Benchmark for RbAg2As3Se6 (P21/c)

Volume
- calculated, r2SCAN+rVV10: 26.96 Å³/atom
- lab: 26.97 Å³/atom (diffraction)